Computed values

As measured, unstrained CuO (C2/c) has a volume of 9.85 Å³/atom (diffraction). With DFT-r2SCAN, we obtain for cupric oxide (No. 64) (ε_[100] = +0.5%, uniaxial) an atomic volume of 10 Å³/atom. Calculations on BaPb3 (No. 166) with DFT-PBEsol yield an atomic volume of 33 Å³/atom. Calculations on MoAu2 (P6/mmm) with DFT-PBEsol yield an atomic volume of 16 Å³/atom. With DFT-PBEsol, we obtain for CaLaSeS (No. 99) an atomic volume of 25 Å³/atom. Calculations on Cd3Y3RhCuZn (P-62c) with DFT-PBEsol yield an atomic volume of 20 Å³/atom. Calculations on Sn3Mg2Se2Te3 (No. 71) (biaxial ε∥ = -0.75%, (001) plane) with PET-MAD-S 1.6 (machine-learned potential) yield an atomic volume of 28 Å³/atom. Calculations on VZrInAl (No. 99) with r²SCAN+SOC yield an atomic volume of 18 Å³/atom. Measurements on Ni2V2O7 (P21/c) find a volume of 11.33 Å³/atom (diffraction). Calculations on Ni2V2O7 (C2/c) with r²SCAN+rVV10 (remark: not the ground state) yield an atomic volume of 13 Å³/atom. With DFT-PBEsol, we obtain for Mg2Pb3SSe4 (R3m) an atomic volume of 32 Å³/atom. Calculations on copper(II) hexafluorozirconate (No. 2) with SevenNet-l3i5 (machine-learned potential) yield an atomic volume of 16 Å³/atom. Calculations on Nb2PbC (No. 194) with PET-OMAD-S (machine-learned potential) yield an atomic volume of 16 Å³/atom. Calculations on In5GaP6 (No. 156) with GFN1-xTB (tight binding) yield an atomic volume of 26 Å³/atom.